Q: What does GGA-PBEsol give for ZrTiVSi6 (space group Cm)?
A: The calculated band gap is 0.00 eV.

Task: estimate the r²SCAN result for MgSc2ZrO6 (space group R3).
Answer: V/N 11.7 Å^3/atom

Q: What does r²SCAN give for CrGe (chromium germanide) (space group P2₁3)?
A: The V/N is 13.9 Å^3/atom.

Q: What does r²SCAN give for Y3InS6 (space group R3)?
A: The lowest Γ-point phonon frequency excluding acoustic modes (imaginary reported as negative) is 81.99 cm^-1, the relative permittivity ε_r (electronic contribution, averaged over directions) is 6.083, the isotropically averaged refractive index n(λ → ∞) is 2.466 and the signed birefringence (n_ε − n_ω) is -0.023.

Q: What does r²SCAN give for CaAg₂Si₂ (calcium silver silicide) (space group I4/mmm)?
A: The ρ(300 K) is 9.0 μΩ-cm.

Task: estimate the r²SCAN result for Ti₃Zn₂Sn intermetallic (space group P4/mmm).
Answer: V/N 16.6 Å^3/atom

Q: What does GW (G₀W₀@r2SCAN) give for GaAl3N4 (space group P-43m) (-0.75% biaxial strain in the (001) plane)?
A: The calculated band gap is 5.00 eV.
Measurements on GaAl3N4 (alloy, P63mc) find a band gap of 5.2 eV (film, doped, 295 K, photoluminescence).

Q: What does r²SCAN give for Zr3Ti3Ge2As (space group P-62m)?
A: The heat of formation is -0.94 eV atom⁻¹.

Q: What does GGA-PBEsol give for Co₃Si (cobalt silicide) (space group Pm3̄m) (+0.75% equibiaxial strain in (111)) (remark: without LO-TO splitting)?
A: The ω_max(Γ) is 347 cm^-1.

Task: estimate the MS-B86bl result for Ba₂FeH₆ (barium iron hydride) (space group Fm3̄m).
Answer: V/N 13.7 Å^3/atom

Task: estimate the GGA-PBEsol result for Ba₆TiO₈ (barium titanium oxide) (space group Fm3̄m).
Answer: m_e* 0.63 m_e

Q: What does rVV10 give for GaSb₃STe₅ (space group R3m)?
A: The density of states within about 0.2 eV of the Fermi energy is 0.162 states/eV per atom.

Q: What does DFT-LDA give for gupeiite (Fe₃Si)?
A: The net spin moment is 0.98 μB per atom.
As measured, it has a saturation moment per atom of 1.2 μB (saturation magnetization).

Task: estimate the r²SCAN result for Zn₅CdTe₅Se (space group Cm).
Answer: m_h* (harmonic average over directions) 0.287 m_e, highest Γ-point phonon frequency of the simulation cell 192.9 cm^-1 and Cd₆Te₅Se–Zn₆Te₅Se mixing energy (Cm endmembers as reference) 12.12 meV atom⁻¹

Q: What does r²SCAN give for Ca₂Sn₂SbP (space group P4mm)?
A: The ρ(300 K) is 37.2 μΩ-cm.

Q: What does GGA-PBEsol give for Ta₂TiN₃ (tantalum titanium nitride) (space group P6₃/mmc)?
A: The V/N is 10.3 Å^3/atom.

Q: What does r²SCAN give for AlSiTe₃ (space group C2/m) (remark: doubtful: it includes the strain energy of another functional's geometry)?
A: The heat of formation is -0.33 eV atom⁻¹.

Q: What does r²SCAN give for BaCa₃Ir₂Ag₂N₂ (space group Fmmm)?
A: The V/N is 20.9 Å^3/atom.

Task: estimate the DFT-LDA result for AgMnCdAlO₄ (space group I4̄).
Answer: density of states within about 0.4 eV of the Fermi energy 0.390 states/eV per atom, degree of spin polarisation around E_F 93.37 % and largest atomic spin magnetic moment 4.493 μB

Q: What does r²SCAN give for Ga₂PAs (space group P3m1)?
A: The V/N is 21.5 Å^3/atom.

Q: What does DFT-LDA give for BeMg₃SeTe₃ (space group Cm)?
A: The m_e* is 0.18 m_e.

Task: estimate the PET-OMat-S (machine-learned potential) result for NbV₂C (niobium vanadium carbide) (space group Cmcm).
Answer: incompressibility 247 GPa

Task: estimate the PET-OMat-S+D3(BJ) (machine-learned potential) result for Lu2S3 (space group Pnma).
Answer: heat of formation -2.22 eV atom⁻¹

Q: What does r²SCAN give for Sr2Ga3Al4Si (space group P-4m2)?
A: The phonon-limited in-plane resistivity ρ_ab at 300 K is 17.43 μΩ-cm, the phonon-limited resistivity along the c axis at 300 K is 163.6 μΩ-cm, the λ_e-ph is 0.451 and the 300 K electron mean free path is 8.335 nm.